CeCuOSe (P4/nmm): calculated and measured properties

Lattice constant a: calculated: PBEsol 3.918 Å | lab: 4.019 Å
Lattice constant c: calculated: PBEsol 8.63 Å | lab: 8.711 Å